Computed values

Calculations on BaSr2Zn3O6 in C2 (at 1.5 GPa) with BEEF-vdW yield a cell volume per atom of 16 Å^3/atom.
Calculations on CaGe3S4 in Pm (+2.4% biaxial strain in the (010) plane, other dimensions held) with DFT (LDA) (remark: doubtful: the cells may differ in a second way, such as a distortion that only some of them made, so their differences needn't come from the stated change) yield a computed lowest direct bandgap of 0.599 eV.
With SevenNet-0 (machine-learned potential), we obtain for AlB<sub>2</sub>P<sub>3</sub> in P3m1 a heat of formation of -0.3 eV per atom.
Calculations on sodium chromium hydride (Na<sub>3</sub>CrH<sub>6</sub>) in R-3 with DFT-r2SCAN yield a total magnetic moment per atom of 0.3 μB/atom.
Calculations on magnesium nickel oxide (Mg<sub>3</sub>NiO<sub>4</sub>) in Pm-3m (+3% [110] uniaxial strain) with MACE-MPA-0+D3(BJ) (machine-learned potential) yield a highest Gamma-point phonon wavenumber of the calculated cell of 530.0 cm⁻¹, a strain energy of 6.942 meV per atom and a uniaxial stress σ (positive in tension) of 7.809 GPa.
With SevenNet-l3i5 (machine-learned potential), we obtain for famatinite Cu<sub>3</sub>SbS<sub>4</sub> in I-42m (+2% [100] uniaxial strain) a lowest zone-centre optic mode frequency (negative when imaginary) of 59.08 cm⁻¹.
Calculations on 1T-PdSe<sub>2</sub> (pressurized to 4 GPa) with r2SCAN+D3(BJ) yield a cell volume per atom of 19 Å^3/atom. When PdSe2 (Pbca) at ambient pressure is measured, the volume is 21.20 Å³/atom (diffraction).
With DFT-r2SCAN, we obtain for Ag<sub>2</sub>Sb<sub>2</sub>O<sub>7</sub> in C2/m a lowest zone-centre optic mode frequency (negative when imaginary) of 66.10 cm⁻¹.